Calculated properties

Formula, Space group, Case, Functional, Remark, Result, experiment
orthorhombic LaIrIn2(010), "Cmcm, #63", -, RPBE, "on (010), nearest to In and La", RPBE activation energy for H2 dissociation from the gas phase 0.34 eV; RPBE transition-state energy for H2 dissociation 0.34 eV, -
trigonal HfTi3C2, "P-3m1, #164", H(i) defect, DFT (r2SCAN), -, E_b of one added H atom 1.12 eV; excess volume of the cell with one added H atom over the pristine cell 2.2 Å3; change in total cell magnetisation on addition of one hydrogen atom 3.19 μB, -
Nb5Pd2, I4/mmm, -, r²SCAN+rVV10, -, net magnetization 0.00 Bohr magnetons per atom, -
zinc-blende InP, F-43m, -, "r²SCAN+rVV10, harmonic", -, "r2SCAN wavenumber of the lowest Γ-point optical phonon (negative when imaginary) 300 1/cm; ω_max(Γ) (r2SCAN, no LO-TO splitting) 300 1/cm; min. cell-doubling phonon freq. (r2SCAN, imaginary as negative) 53 1/cm; frequency of the leading phonon instability in r²SCAN (negative, 0 if no mode is unstable) 0 1/cm; highest phonon frequency calculated with r2SCAN 346 1/cm; phonon DOS centroid (r2SCAN) 208 1/cm", "highest zone-centre phonon 305 cm⁻¹ (zinc blende, single crystal, 300 K, Raman scattering)"